Crystal	Space group	Case	Theory	Volume [Å³ per atom]	experiment
PtGe₂	Pnnm, #58	+2% biaxial strain in the (001) plane	r²SCAN	18.0	unstrained PtGe2 (Pnnm): volume = 17.39 Å³/atom (diffraction)
Pb2ZrTiO6	Amm2	-	PBE	14.4	-
Al₇PAs₆	Imm2, #44	-	PET-OMat-S (machine-learned potential)	23.1	-
Mn₂GaAl₂Ge	P4mm, #99	-	PET-OMat-S (machine-learned potential)	15.0	-
NiSi2	I4/mcm	+2.4% biaxial strain in the (001) plane	MACE-MPA-0 (machine-learned potential)	13.1	unstrained NiSi2 (Fm-3m): volume = 13.17 Å³/atom (diffraction)
InBAl₄N₆	Cm, #8	-	MACE-MPA-0 (machine-learned potential)	10.6	-
Ta₂NbTiN₄	P3m1, #156	-0.5% biaxial strain in the (0001) plane	PET-OMat-S (machine-learned potential)	10.4	-
Cs₅Cl₃Br₂	Cmmm, #65	-	PBEsol	35.6	-
Fe₅Au₄Ag	Imma, #74	-	PBE	15.1	-
W₂Mo₅	C2/m, #12	at 2.5 GPa	r²SCAN	15.6	-
HfZrTi₂O₈	Pm, #6	-	PBE	19.1	-
α-PbO	P4/nmm	-	rev-vdW-DF2	20.5	volume = 19.67 Å³/atom (182 K, diffraction)
K2NiF4-type Sr₂HfO₄	-	at 4 GPa	PET-OMAD-S (machine-learned potential)	14.5	-
TaWGeSi3	Amm2	-	PBEsol	14.3	-
In₃GaP₄	Amm2, #38	-	PBE	25.4	-
Sc₅Al₂N₇	R3̄m, #166	+2% uniaxial strain along [0001]	PBE	10.8	-